DFT results

Formula  Space group  System  observed  Theory  Remark  Result
KMg4Sb3  R-3m, No. 166  -  -  DFT-r2SCAN  -  harmonic mean of the directional hole effective masses 0.313 m_e
Ag3InGa2Se6  C2/m, No. 12  +1.5% axial strain in the [100] direction  -  DFT-PBEsol  -  V/N 20 Å³/atom
ScU3Cu8Si8  I4mm, No. 107  +4.5% equibiaxial strain in (001)  -  DFT-r2SCAN  -  V/N 16 Å³/atom
In2Al3P5  R3m, No. 160  +1.5% biaxial strain parallel to (10-10), zero out-of-plane strain  -  SevenNet-l3i5+D3(BJ) (machine-learned potential)  -  energy relative to the unstrained structure 5.235 meV atom⁻¹; mean in-plane normal stress in the tension-positive convention 2.456 GPa
Zr2AuNiCu2In2  P-4m2, No. 115  -  -  DFT-r2SCAN  -  V/N 17 Å³/atom
Mg3La3Pt2Li  P-62m, No. 189  -  -  PET-OMat-S (machine-learned potential)  -  frequency of the lowest Γ-point optical mode (negative values denote imaginary frequencies) 61.73 1/cm
Mg2HgBeTe4  P3m1, No. 156  -  -  SCAN  -  V/N 31 Å³/atom
In7GaTe3Se5  P3m1, No. 156  -  -  HSE06+D3  -  calculated direct band gap 0.726 eV
Zn4SSe2Te  C222, No. 21  -  -  DFT-r2SCAN  -  mass per unit volume 5.175 g/cm³; average nearest-neighbor distance 2.417 Å; a 5.699 Å; length of lattice vector b 17.15 Å; unit cell dimension c 11.41 Å; avg. NN distance at the Zn site (4 neighbors) 2.474 Å
Ge3Si4C3  Cm  at 4 GPa  -  DFT-PBEsol  doubtful: it relaxed to a cell whose proportions differ from the given one's by over 8%  N(E) within ~0.2 eV of E_F 0.134 states/eV per atom
Ca3GeO5  P-43m  -1.5% biaxial strain in the (001) plane  -  DFT-PBEsol  doubtful  harmonic mean of the directional hole effective masses 1.874 m_e
Na2Hg2CaBi2  R-3m, No. 166  -2% equibiaxial strain in (0001)  -  MACE-MPA-0 (machine-learned potential)  -  V/N 31 Å³/atom
HfSnMgN  Cmcm, No. 63  -  -  rVV10  -  V/N 21 Å³/atom
CdS  P3m1, No. 156  -  CdS (P63mc): hole mass = 0.8 m_e (300 K); CdS (greenockite, P63mc): band gap = 2.4 eV  HISS+SOC  -  calculated direct band gap 2.590 eV; harmonic mean of the directional hole effective masses 0.465 m_e
B2 IrAl  -  at 16 GPa  -  DFT-PBEsol  -  N(E) within ~0.2 eV of E_F 0.246 states/eV per atom; average Fermi velocity 4.787 10⁵ m/s
Hf5C4O  R-3m, No. 166  -3% uniaxial deformation along [11-20], cell otherwise fixed  -  DFT-r2SCAN  -  N(E) within ~0.2 eV of E_F 0.262 states/eV per atom; axial stress under uniaxial loading (tensile positive) -15.65 GPa
RuPt  P4/mmm, No. 123  under +3.38% shear between [001] and [100]  -  DFT-r2SCAN  -  frequency of the lowest Γ-point optical mode (negative values denote imaginary frequencies) 146.9 1/cm
YbNi2As2  I4/mmm, No. 139  -1% equibiaxial strain in (100)  -  DFT-HSE06  -  V/N 16 Å³/atom
MgGa2HfO6  R3, No. 146  -  -  DFT-PBEsol  doubtful  harmonic mean of the directional hole effective masses 2.287 m_e
CaAgTeCl  R-3m, No. 166  -  -  DFT (LDA)  -  harmonic mean of the directional hole effective masses 0.477 m_e
Ba2ZnHgO4  P2/m, No. 10  -  -  PET-OMat-S (machine-learned potential)  -  V/N 24 Å³/atom
MnOs3Al2  Cmmm, No. 65  at 8 GPa  -  DFT-r2SCAN  -  N(E) within ~0.2 eV of E_F 0.509 states/eV per atom; spin polarisation near the Fermi level 8.04 %; highest spin moment of any atom 2.732 Bohr magnetons
MgAl2O4 spinel  -  +1.5% uniaxial deformation along [111], cell otherwise fixed  -  DSH  doubtful: the k-mesh, or the interpolation on it, may be too coarse  onset of the high-absorption region (α ≥ 10/μm) 8.996 eV
Mn3Si  P63/mmc, No. 194  magnetic moments in a 120° arrangement  Mn3Si (Fm-3m): volume = 11.67 Å³/atom (diffraction)  DFT (LDA)  doubtful  V/N 10 Å³/atom